Crystal & Space group & Case & Functional & Result & experiment \\
\hline
Cu$_{3}$Al$_{5}$ & Fmm2 & on the lattice of Ag3Al5 & BLYP & density of electronic states g(E) within roughly 0.2 eV on either side of the Fermi level 0.388 states/eV per atom & - \\
TaAu & Cmme & - & LAK & volume 18.6 Å^3/atom & - \\
Ba2GeI6 & R-3m & - & rVV10 & orientationally averaged effective hole mass (harmonic average) 1.388 m_e; Hill shear modulus 6.32 GPa; Hill-averaged Young's modulus 16.56 GPa; elastic modulus C$_{11}$ 24.66 GPa; elastic modulus C$_{12}$ 8.99 GPa & - \\
Mn$_{2}$IrGe & P4/mmm & - & HSE03 & lowest ω$_{opt}$(Γ) (< 0 if imaginary) 122.1 cm^-1 & - \\
AgAlO2 & P63/mmc & +1.5% biaxial strain in the (11-20) plane & r2SCAN+D3(BJ) & calculated band gap 1.76 eV & unstrained AgAlO2 (Pna21): band gap 2.95 eV (powder) \\
FrRbK$_{2}$OCl$_{2}$ & I4mm & - & PET-MAD-S 1.6 (machine-learned potential) & elastic modulus C$_{44}$ 5.38 GPa; Poisson's ratio (Voigt–Reuss–Hill average) 0.276; longitudinal wave velocity of the polycrystalline aggregate 2.774 km s⁻¹; isotropic aggregate V$_{S}$ 1.543 km s⁻¹; Debye temperature Θ$_{D}$ from the average sound velocity 158.8 K & - \\
CaBi$_{2}$ZrO$_{6}$ & R3 & at 1.5 GPa & PBEsol & lowest ω$_{opt}$(Γ) (< 0 if imaginary) 81.00 cm^-1; one-third of the trace of the high-frequency dielectric tensor 5.788; n$_{∞}$ (orientational average) 2.406; n$_{e}$ − n$_{o}$ -0.083 & - \\
LaCuAs & P6$_{3}$/mmc & on the lattice of LaAgAs & optPBE-vdW & density of electronic states g(E) within roughly 0.2 eV on either side of the Fermi level 0.993 states/eV per atom & - \\
RbCdCl3 & P63/mmc & -1.5% biaxial strain in the (10-10) plane & PBEsol & volume 27.8 Å^3/atom & unstrained RbCdCl3 (Pnma): volume 26.90 Å³/atom (diffraction) \\
Mo2TaW2N5 & P3m1 & - & r2SCAN+SOC & density of electronic states g(E) within roughly 0.2 eV on either side of the Fermi level 0.452 states/eV per atom & - \\
L21 Co$_{2}$MnGa & - & - & r2SCAN+SOC & density of electronic states g(E) within roughly 0.2 eV on either side of the Fermi level 0.690 states/eV per atom; maximum local spin moment 3.038 μ_B; highest atom-resolved orbital moment m$_{L}$ in absolute value 0.013 μ_B & ordered moment 3 μB (L21, for Mn) \\
TiTaIr$_{2}$ & Pm & on the lattice of ZrTaIr2 & r2SCAN+SOC & density of electronic states g(E) within roughly 0.2 eV on either side of the Fermi level 0.660 states/eV per atom; Fermi-surface average of v$_{F}$ 3.197 10⁵ m/s & - \\